Compound, Space group, Case, Functional, Computed Kohn–Sham gap in the local-density approximation (LDA) [eV], observed
A15 trivanadium silicide, -, compare: elements, LDA, 0.00, "band gap = 0 eV (a metal, no gap)"
cobalt digermanide, Cmce, compare: mixture, LDA, 0.00, "CoGe2 (phase not stated): band gap = 0 eV (metallic, no gap)"
HfZrN₂, R3̄m, compare: structure, LDA, 0.00, -
AuSi, Cmcm, compare: mixture, LDA, 0.00, -
Ni₈Si, I4/mmm, compare: mixture, LDA, 0.00, -
Zr₂Ni₂Si₃, Cmcm, compare: mixture, LDA, 0.00, -